AM05 run on AgAl7 (P4/mmm) finished: V/N = 16 Å^3/atom
optB88-vdW run on orthorhombic GeS (Pnma) finished: V/N = 22 Å^3/atom; vs expt.: volume 20.48 Å³/atom (diffraction)
GAM run on FeLaRhSi2 (F222) finished: DOS near E_F (about ±0.4 eV) = 0.675 states/eV per atom
DFT-PBEsol run on HfInZr (I4mm) finished: room-temperature resistivity = 36 micro-ohm cm
AM05 run on Heusler Co2GeMn finished: DOS near E_F (about ±0.2 eV) = 0.317 states/eV per atom, Fermi-surface average of v_F = 5.119 10⁵ m/s, spin polarization near the Fermi level = 93.34 %, maximum atom-resolved spin moment = 2.977 μ_B; vs expt.: ordered moment 3.61 μB (for Mn, spin moment, neutron scattering)
r2SCAN+D3(BJ) run on Ba2CaNb2O9Sr (P-3m1) finished: mean high-frequency relative permittivity = 4.188, n_∞ (orientational average) = 2.046, birefringence Δn (n_e − n_o) = -0.085
HSEsol run on Hf2O8TiZr (Cmm2), (001)-plane biaxial strain: -2.4% finished: calculated energy band gap = 4.5 eV
PBEsol+DMFT run on ScPt2Ni (P4/mmm) finished: maximum long-time d-shell magnetic moment in the paramagnetic phase = 0.321 μ_B, maximum short-time (τ = 0) d-shell moment = 1.025 μ_B, quasiparticle mass enhancement 1/Z = 1.712
DFT-r2SCAN run on Pd2Ta (Immm) finished: λ_ep = 0.580, electronic MFP λ_e (T = 300 K) = 7.896 nm
DFT-r2SCAN run on In3Pd2Pt (P4/mmm) finished: ρ = 11.89 g cm⁻³, mean nearest-neighbour (NN) spacing = 2.832 Å, lattice parameter along the a axis = 3.276 Å, unit-cell parameter c = 9.795 Å, ⟨d⟩ from the Pt site to its 8 NNs = 2.838 Å
rVV10 run on Nb2S3Se3Sn (P3m1) finished: DOS near E_F (about ±0.2 eV) = 0.524 states/eV per atom, VRH shear modulus G = 25.31 GPa, VRH Young's modulus = 63.24 GPa, elastic stiffness c11 = 124.3 GPa, elastic stiffness c12 = 31.85 GPa, elastic stiffness c13 = 16.54 GPa
DFT-PBEsol run on IrLiSiZr (F-43m) finished: low-frequency dielectric constant = 28
DFT-r2SCAN run on AgMg2GaSe4 (I-42m) (remark: without LO-TO splitting) finished: highest Γ-point phonon frequency = 282 cm^-1
WC run on BeCd4S5 (I-4), at 2 GPa finished: V/N = 21 Å^3/atom
HSE06+BSE run on BaNb2O6 (C2/m) finished: E_B of the lowest-lying direct exciton = 1.206 eV, photon energy of the first optically allowed exciton resonance = 4.492 eV, 589 nm refractive index with excitonic contributions included = 2.052
N12 run on AgBiMg (C2/m) finished: DOS near E_F (about ±0.2 eV) = 0.236 states/eV per atom
MS-PBEl run on cubic MgO2, (001)-plane biaxial strain: -0.5% finished: energy relative to the unstrained structure = 0.557 meV atom⁻¹, avg. in-plane stress (+ = tension) = -1.379 GPa
DFT-HSE06 run on CsF2K (R-3m) finished: formation energy from the elements = -2.7 eV/atom
DFT-HSE06 run on Na2O3Zr (Cmmm) finished: V/N = 13 Å^3/atom
DFT-PBEsol run on Ag2BrH6IN2 (Pm) (remark: without LO-TO splitting) finished: highest Γ-point phonon frequency = 3357 cm^-1
r2SCAN+D3(BJ) run on BFS (R3m) finished: calculated energy band gap = 4.3 eV
TM run on AlZr2 (I4/mcm) finished: formation energy from the elements = -0.3 eV/atom
DFT-HSE06 run on BaZnS2 (R-3m) finished: calculated E_g^dir = 4.242 eV
DFT-PBEsol run on BaSiP2O8 (C2/m), -1% uniaxial strain along [010] finished: V/N = 12 Å^3/atom
r2SCAN-L run on BaMgAg2Te2F2 (P4mm) finished: effective mass of electrons = 0.13 m0
DFT-PBEsol run on Cd7MgS8 (P3m1) finished: elastic stiffness c13 = 44.68 GPa, elastic stiffness c33 = 93.57 GPa, elastic stiffness c44 = 15.11 GPa, ν_H = 0.370, v_L (polycrystal) = 4.296 km s⁻¹, polycrystalline transverse sound velocity = 1.952 km s⁻¹
DFT (LDA) run on BeCdS4Zn2 (P3m1) finished: effective mass of electrons = 0.20 m0
PET-OMat-S (machine-learned potential) run on AgGaHf (Amm2) finished: formation energy from the elements = -0.3 eV/atom
DFT-PBEsol run on GeMgN2 (R-3m), uniaxially strained by -1% along [11-20] finished: lowest zone-center optical phonon frequency (negative if imaginary) = 210.2 cm^-1, phonon thermal conductivity perpendicular to the c-axis at 300 K = 21.22 W/m·K, Tr(κ_L)/3 at 300 K with zero isotopic mass variance = 20.47 W/m·K
HISS run on Ba2NiPt2 (P-3m1) finished: V/N = 32 Å^3/atom
DFT-PBEsol run on GaMnSn (I4mm), (001)-plane biaxial strain: +1.5% finished: magnetization M = 0.0 μB/atom
rigid-ion Morse (force field) run on Al2O5Zr (Cmcm) finished: incompressibility = 200 GPa